* In (indium) in I4/mmm: DFT-r2SCAN volume 26.2 Å³ per atom; vs measured: volume = 25.49 Å³/atom (diffraction)
* ordered Si0.5Ge0.25Sn0.25 in R3m, bismuth at the germanium position, 1 in every 7 substituted: DFT-PBEsol (remark: doubtful: it includes the strain energy of another functional's geometry) substitution energy 1.27 eV
* InGa2As3 in P3m1, tin at the arsenic position (site 5 of 6), 1 in every 18 substituted: PBE+D3(BJ) (remark: doubtful: the moment doesn't fit the electron count, so bands are partly filled on this k-mesh) net spin moment of the cell 0.691 μB, largest spin moment on one atom 0.076 μB
* GaAlNP(11-20) in R3m, film thickness 8.7 Å: PBE+D4 calculated band gap 0.26 eV
* Ga2AlNAs2 in Pm: DFT-PBE lattice constant a 6.552 Å, lattice constant b 3.747 Å, lattice constant c 9.188 Å
* NiAs-type titanium monosulfide(10-10), film thickness 11.1 Å: PET-OMAD-S (machine-learned potential) surface energy 1.08 J/m²
* ordered Sn0.5Si0.5O2 in P321: rigid-ion Morse (force field) volume 20.2 Å³ per atom
* α-cristobalite germanium dioxide(100), film thickness 7.4 Å: HSE06@PBE ionization energy 8.92 eV
* NaLiTaNbO6 in R3, neutral Li interstitial, 40-atom cell, from the pure elements: SevenNet-l3i5+D3(BJ) (machine-learned potential) formation energy -1.39 eV
* rhombohedral indium oxide(10-11), film thickness 9.2 Å: DFT-PBE ionization energy 6.59 eV; vs measured: In2O3 (Ia-3): ionisation energy = 8.15 eV
* CSi3 in R3m: GFN1-xTB (tight binding) (remark: doubtful: it relaxed to a cell whose proportions differ from the given one's by over 8%) density of states within about 0.4 eV of the Fermi level 0.120 states/eV per atom
* ordered RbTa0.5Nb0.5O3 in I4mm: DFT-PBE density 5.282 g/cm³, mean distance to the nearest neighbour 2.101 Å, lattice constant a 5.439 Å, lattice constant c 11.49 Å, mean distance from Nb to its 5 nearest neighbours 1.945 Å, mean distance from Ta to its 5 nearest neighbours 1.954 Å
* Ga2AlN3(11-20) in P3m1, film thickness 8.0 Å: DFT-HSE06 calculated band gap 2.82 eV; vs measured: Ga2AlN3 (alloy, P63mc): band gap = 4.09 eV (film, photoluminescence peak)
* CsCuHfN2 in P-4m2: PET-OMAD-S (machine-learned potential) volume 18.9 Å³ per atom
* beta-TaNO in P21/c, (001) surface, 5.2 Å film: TPSS electron affinity 4.44 eV
* ordered AlP0.5Sb0.5(11-20) in R3m, film thickness 4.1 Å: DFT-PBE mean distance to the nearest neighbour 2.398 Å, distance between the film's outermost nuclei 3.013 Å, shortest distance between two atoms 2.309 Å